high quartz (silicon dioxide) was studied in DFT-PBEsol, where its atomic volume equals 14 Å3/atom. Experiment gives SiO2 (P6222) a volume of 13.23 Å³/atom (diffraction). RuTeCl in P$\bar{1}$ (P-1 order with 54% unlike pairs) was studied in optB88-vdW (remark: doubtful: it includes the strain energy of another functional's geometry), where its configurational energy (C2/m ordering taken as zero) equals -34.70 meV per atom. ordered Zr$_{0.25}$Ti$_{0.75}$Se$_{2}$ in R$\bar{3}$m was studied in r²SCAN+rVV10, where its mean density of states in a window of roughly ±0.4 eV centred on E$_{F}$ equals 0.223 states/eV per atom. Within AK13, Ba3ZrTi2O9 in Amm2 (-0.5% biaxial strain in the (001) plane) is found to have a CBM effective mass of 0.87 mₑ.